Computed values

trigonal GaSiO$_{3}$ (No. 162), (11-20) slab, film thickness 9.4 Å by WC => ionization potential 7.32 eV
orthorhombic Ag$_{2}$TlAsS$_{4}$ (No. 23), (0 1 0) slab, film thickness 13.6 Å by WC (remark: doubtful: the cells may differ in a second way, such as a distortion that only some of them made, so their differences needn't come from the stated change) => ionization potential 5.12 eV
P (P-3m1), sheet, 3 layers by HSE06+D3(BJ) => ionization potential 5.74 eV
monoclinic SnCl$_{2}$ (No. 12), 2D sheet, 2-layer by optB86b-vdW (remark: doubtful: the cells may differ in a second way, such as a distortion that only some of them made, so their differences needn't come from the stated change) => ionization potential 6.46 eV; vs experiment: SnCl2 (Pnma): ionisation energy = 6.6 eV (film, UPS)
trigonal SnPt$_{2}$Se$_{6}$ (No. 162), 2D sheet, 2-layer by rev-vdW-DF2 => ionization potential 5.73 eV
Sr3As2 (Immm), (010) surface, 11.9 Å film by LDA => ionization potential 2.60 eV
tetragonal Hg$_{2}$ZnTe$_{3}$ (No. 119), (1 0 0) slab, film thickness 11.2 Å by PBEsol => ionization potential 4.88 eV
tetragonal Al$_{2}$PAs (No. 122), (1 1 0) slab, film thickness 5.9 Å by PBEsol => ionization potential 5.48 eV
orthorhombic CaMgGe (No. 62), (1 0 0) slab, film thickness 7.4 Å by r2SCAN+rVV10 => ionization potential 2.07 eV
hexagonal Mg$_{3}$BN$_{3}$ (No. 176), (0001) slab, film thickness 11.2 Å by PBEsol => ionization potential 4.88 eV
Y2ScN3 (Immm), (010) surface, 4.8 Å film by HSE06 => ionization potential 3.46 eV
tetragonal InAlSe$_{2}$ (No. 140), (1 0 0) slab, film thickness 4.1 Å by HSE12 (remark: doubtful: this k-mesh is coarse for a metal) => ionization potential 5.91 eV
FeBi2HfO6 (P21/c), (010) surface, 9.0 Å film by HSE06 => ionization potential 5.73 eV
monoclinic Bi$_{2}$STeI$_{2}$ (No. 6), 2D sheet, 2-layer by HSE06+D3 (remark: doubtful) => ionization potential 6.59 eV
Ge$_{2}$PtSe$_{2}$Te$_{2}$, 2D sheet by r²SCAN => ionization potential 5.72 eV
rhombohedral Ca$_{2}$LaBiO$_{6}$ (No. 148), (11-20) slab, film thickness 12.0 Å by r2SCAN+D3(BJ)-ATM => ionization potential 5.78 eV
B2C8CuN8 (C2/m), freestanding sheet, 2-layer stack by HSEsol => ionization potential 10.79 eV
monoclinic MnSn$_{2}$O$_{2}$Cl$_{2}$ (No. 12), 2D sheet, 2-layer by HSE06 (remark: not the ground state) => ionization potential 6.14 eV
Cu2SnBr6, neutral Cu-on-Sn antisite in a sheet, 36-atom cell by HSE06 => ionization potential 6.72 eV
orthorhombic InGaS$_{2}$Se (No. 36), 2D sheet, 2-layer by r2SCAN+D3(BJ)-ATM => ionization potential 6.73 eV
rhombohedral InGaSSe$_{2}$ (No. 160), 2D sheet, 1-layer by HSE06+D3(BJ) (remark: doubtful) => ionization potential 5.17 eV
trigonal CaZn$_{2}$P$_{2}$ (No. 164), (10-11) slab, film thickness 9.2 Å by PBEsol => ionization potential 4.83 eV; vs experiment: CaZn2P2 (P-3m1): ionisation energy = 5 eV (powder, photoelectron yield spectroscopy)
monoclinic Sn$_{2}$GeSe$_{6}$ (No. 12), 2D sheet, 2-layer by rev-vdW-DF2 => ionization potential 5.97 eV
KBa2BiO5 (Immm), (010) surface, 12.9 Å film by HSE06 => ionization potential 5.64 eV